Calculated properties

Task: estimate the r²SCAN result for a freestanding sheet of PbHgSe₂ (+0.75% biaxial strain in its plane).
Answer: ⟨d_NN⟩ 2.717 Å, height difference Δz between the highest and lowest atoms 5.117 Å, shortest Hg–X distance (X in the first shell) 2.584 Å and longest center-to-vertex distance in the Hg coordination polyhedron 2.584 Å

Task: estimate the PET-MAD-S 1.6+D3(BJ) (machine-learned potential) result for ordered MoS₀.₇₅Se₁.₂₅ [P3m1] (P3m1 order with 10% unlike pairs).
Answer: enthalpy of formation -0.86 eV per atom

Task: estimate the DFT-LDA result for MnGeN₂ [P3m1] (-1% biaxial strain in the (0001) plane) (remark: not the ground state).
Answer: magnetic moment per atom 0.52 μB/atom

Q: What does PBE0@PBE give for HfPtS₄ [P2/m]?
A: The calculated minimum vertical band gap is 2.432 eV.

Task: estimate the DFT-LDA result for chalcopyrite MgSiAs₂ [I4̄2d].
Answer: average volume per atom 22.9 Å³ per atom

Q: What does GGA-PBEsol give for Li₂ScTaCo₄ [R3̄m] (on the lattice of Li2ScTaRh4)?
A: The DOS near E_F (about ±0.2 eV) is 0.908 states/eV per atom.

Task: estimate the rev-vdW-DF2 result for ordered CdSe₀.₅Te₀.₅ [R3̄m].
Answer: calculated band-gap energy 0.00 eV

Q: What does PET-OMat-S (machine-learned potential) give for Co₂RuSi₆ [P3̄m1]?
A: The K_0 is 153 GPa.

Q: What does GGA-PBEsol give for LaAlO₃ [P2₁/m]?
A: The mean distance between the aluminum site and the 7 closest atoms is 2.153 Å.

Q: What does GGA-PBE give for EuSrHfZrO₆ [F4̄3m]?
A: The calculated band-gap energy is 0.26 eV.

Q: What does r²SCAN give for Hf₃Cu₄As₂ [P6̄2m]?
A: The DOS near E_F (about ±0.2 eV) is 0.340 states/eV per atom.

Task: estimate the GGA-PBE result for SbTe₄ [P4/mcc] (-2.25% biaxial strain in the (001) plane, other dimensions held) (remark: doubtful).
Answer: DOS near E_F (about ±0.2 eV) 0.309 states/eV per atom and strain energy per atom 10.25 meV/atom

Q: What does PBE+D3(BJ) give for cubic TiO₂ [Fm3̄m]?
A: The average volume per atom is 9.2 Å³ per atom.
Experimentally, TiO2 (P42/mnm) has a volume of 10.41 Å³/atom (diffraction).

Task: estimate the DFT-LDA result for In₅P₂As₂Sb [I4̄m2].
Answer: enthalpy of formation -0.16 eV per atom

Task: estimate the r²SCAN result for B2 NiAl [Pm-3m].
Answer: lattice parameter a 2.862 Å, density ρ 6.071 g cm⁻³ and ⟨d_NN⟩ 2.478 Å
In experiments on it, a = 2.887 Å (B2 (CsCl type), stoichiometric) and the density is 5.86 g/cm³.

Q: What does GGA-PBE give for Zr₃Mo₄Mn₆B [P6₃/mmc]?
A: The lattice parameter a is 8.088 Å and the c lattice constant is 7.727 Å.

Task: estimate the PBE+D3(BJ) result for ordered In₀.₂₅Ga₀.₇₅Te [P3m1] (+2% biaxial strain in the (0001) plane).
Answer: strain along the (0001) plane normal -1.194 %

Q: What does rev-vdW-DF2 give for GeSnO2 [P4mm]?
A: The average volume per atom is 16.0 Å³ per atom.

Task: estimate the SevenNet-0 (machine-learned potential) result for Sr2CuCoO6 [P4/mmm] (-2% uniaxial strain along [100]).
Answer: average volume per atom 11.7 Å³ per atom

Task: estimate the GGA-PBE result for AgY₂Ge₂ [P4/mbm].
Answer: enthalpy of formation -0.73 eV per atom

Q: What does GGA-PBEsol give for C15 ZrZn₂ (at 7.5 GPa)?
A: The DOS near E_F (about ±0.2 eV) is 1.218 states/eV per atom and the m.p. is 1688 K.
Experimentally, ZrZn2 (fcc, Fd-3m) at ambient pressure has a melting point of 1454 K.

Q: What does GGA-PBE give for KSn₄P₃O₁₂ [R3c] (+1.2% biaxial strain in the (0001) plane)?
A: The hole effective mass (harmonic mean over directions) is 2.403 m₀, the strain energy per atom is -0.082 meV/atom and the average of the two in-plane principal stresses (tension taken as positive) is 0.272 GPa.

Q: What does WC give for a freestanding sheet of SnGeBi₄Te₈ (+2% uniaxial strain along a shortest lattice vector)?
A: The ionization potential (IP) is 5.02 eV.

Task: estimate the PBE+D3(BJ) result for Ta₂Mo₂Se₇Te [P3m1].
Answer: K_0 52 GPa